Simulation summary

Crystal; Space group; System; Theory; Computed VBM–CBM gap [eV]; observed
Ni6Zn2C; Fm-3m; -; HSE06; 0.0; -
Mg5STe4; I-4m2; -; HSE06; 3.0; -
yttrium sesquiselenide; R-3c; -; DD-r²SCANH+SOC; 3.2; -
HfTa3Si2; Fmm2; -; PBEsol; 0.0; -
K2TaNbO6; Imm2; -; HSE06; 3.4; KTa0.5Nb0.5O3 (alloy): band gap 3.6 eV
niobium dioxyfluoride; Cc; -; SCAN+rVV10; 2.9; NbO2F (alloy, Pm-3m): band gap 3.1 eV (diffuse reflectance)
Ba2ZrPbO6; Fm-3m; +1% uniaxial deformation along [111], cell otherwise fixed; PBEsol0; 4.4; -
MAX-phase V2GaC; -; uniaxial [11-20] strain of +1.2%; HSE06; 0.0; -
RbGaF4; P4/mmm; -; HSE06; 7.7; -
PtPd3Mn4; I4/mmm; -; HSE06; 0.0; -
3C-silicon carbide; F-43m; -; PBEsol; 1.2; band gap 2.3 eV (β (cubic, 3C))
Ba2CaRuSe6; I4/m; -; PBEsol+SOC; 0.0; -
WTiRuNi; Pmmm; -; HSE06; 0.0; -
ThCr2Si2-type SrRh2As2; -; +3.6% uniaxial deformation along [001], cell otherwise fixed; HSE06; 0.0; -
NbAuLi; Cmme; at 12 gigapascals; HISS; 0.0; -
TiSnTe4; P3m1; +1.5% equibiaxial strain in (0001), other strain components zero; rVV10; 0.0; -